With SevenNet-l3i5 (machine-learned potential), we obtain for gamma-indium monoselenide (R3m, rhombohedral) (remark: doubtful: it includes the strain energy of another functional's geometry) a formation energy of -0.51 eV per atom. In the lab, it shows a formation enthalpy of -118 kJ/mol (at 298 K).
With SevenNet-l3i5+D3(BJ) (machine-learned potential), we obtain for a sheet of MoSTe (R3m) (1 layer) a formation energy of -0.46 eV per atom.
Calculations on a sheet of InScTe3 (Cm) (1 layer) with DFT-LDA (remark: doubtful: it includes the strain energy of another functional's geometry) yield a formation energy of -0.69 eV per atom.
Calculations on LaScAs2O8 (I-4m2, tetragonal) with DFT (PBE) yield a formation energy of -2.25 eV per atom.
Calculations on AuAlAsBr (Cc, monoclinic) with DFT (PBE) (remark: doubtful: it includes the strain energy of another functional's geometry) yield a formation energy of -0.39 eV per atom.
With PBE+D3(BJ), we obtain for NbMoWS6 (P1) a formation energy of -1.06 eV per atom.
Calculations on ordered TaAs0.5P0.5 (P-6m2, hexagonal) with SevenNet-l3i5 (machine-learned potential) yield a formation energy of -0.73 eV per atom.
Calculations on copper diphosphide (P2_1/c, monoclinic) with DFT (PBEsol) (remark: doubtful: it includes the strain energy of another functional's geometry) yield a formation energy of -0.14 eV per atom. Experimentally, it has a formation enthalpy of -121 kJ/mol (298 K).
Calculations on LiSr2Ca2GaAs4 (Cm, monoclinic) with PET-OMat-S (machine-learned potential) yield a formation energy of -0.97 eV per atom.
Calculations on defect chalcopyrite CdAl2Te4 (I-4, tetragonal) with PBEsol+D3(BJ) yield a formation energy of -0.32 eV per atom.
With r2SCAN meta-GGA, we obtain for ordered ZnS0.5Se0.5 (R3m, rhombohedral) (remark: doubtful: it includes the strain energy of another functional's geometry) a formation energy of -0.90 eV per atom.
With r2SCAN meta-GGA, we obtain for Sr2CaAsBr3 (P4/mmm) a formation energy of -2.15 eV per atom.
With SevenNet-l3i5 (machine-learned potential), we obtain for ordered LiTa0.5Nb0.5O3 (R-3, rhombohedral) a formation energy of -2.57 eV per atom.
With PET-OMat-S (machine-learned potential), we obtain for yttrium dodecaboride (Fm-3m, cubic) a formation energy of -0.23 eV per atom.
With r2SCAN meta-GGA, we obtain for IrPdGe (P4/nmm, tetragonal) (remark: doubtful: it includes the strain energy of another functional's geometry) a formation energy of -0.26 eV per atom.
With PBE+D3, we obtain for ordered In0.5AlGa0.5O3 (R3, rhombohedral) (remark: doubtful: it includes the strain energy of another functional's geometry) a formation energy of -2.36 eV per atom.
With DFT (PBEsol), we obtain for ZrSiO4 (I41/amd) (remark: doubtful) a formation energy of -3.25 eV per atom. Experiment gives it a formation enthalpy of -2023.8 kJ/mol (zircon, 298 K).
Calculations on ordered SnS1.25Te0.25Se0.5 (Pm, monoclinic) with PET-OMAD-S (machine-learned potential) (remark: doubtful: it includes the strain energy of another functional's geometry) yield a formation energy of -0.35 eV per atom.
With PET-MAD-S 1.6 (machine-learned potential), we obtain for ordered Al0.25In0.25Ga0.5Sb0.25As0.75 (Pm, monoclinic) a formation energy of -0.39 eV per atom.
With DFT (PBE), we obtain for NaHTeO4 (P2_1/c, monoclinic) a formation energy of -1.10 eV per atom.
With WC, we obtain for TiVO4 (Cmcm) (remark: doubtful: it includes the strain energy of another functional's geometry) a formation energy of -2.61 eV per atom.
With r2SCAN+rVV10, we obtain for a sheet of SnHfO3 (R-3) (1 layer) a formation energy of -2.81 eV per atom.
With PET-OMAD-S (machine-learned potential), we obtain for InBAl8As6Sb4 (Pm, monoclinic) a formation energy of -0.14 eV per atom.
Calculations on ordered Na0.5Li0.5Ta0.5Nb0.5O3 (R3, rhombohedral) with DFT-LDA (remark: doubtful: it includes the strain energy of another functional's geometry) yield a formation energy of -2.90 eV per atom.
Calculations on defect chalcopyrite zinc aluminum selenide with PET-OMat-S+D3(BJ) (machine-learned potential) yield a formation energy of -0.80 eV per atom.
Calculations on a two-dimensional structure of Mo3S4Te2 (Cm, monoclinic) (1 layer thick) with PBE+D3(BJ) yield a formation energy of -0.62 eV per atom.
Calculations on ordered Ba0.5Sr1.5HgBi2 (Cm, monoclinic) with MACE-MPA-0 (machine-learned potential) yield a formation energy of -0.67 eV per atom.
Calculations on NbIr3 (Pm-3m, cubic) with DFT (PBE) yield a formation energy of -0.61 eV per atom.
Calculations on ordered Sc0.5Al0.5BN2 (Pm, monoclinic) with PET-MAD-S 1.6+D3(BJ) (machine-learned potential) yield a formation energy of -1.18 eV per atom.
With SevenNet-l3i5 (machine-learned potential), we obtain for LaYTa2O8 (P2, monoclinic) a formation energy of -3.25 eV per atom.
Calculations on K2SbNbO6 (Fm-3m, cubic) with r2SCAN meta-GGA (remark: doubtful: it includes the strain energy of another functional's geometry) yield a formation energy of -2.28 eV per atom.
With WC, we obtain for CSi7 (P3m1, trigonal) a formation energy of 0.23 eV per atom.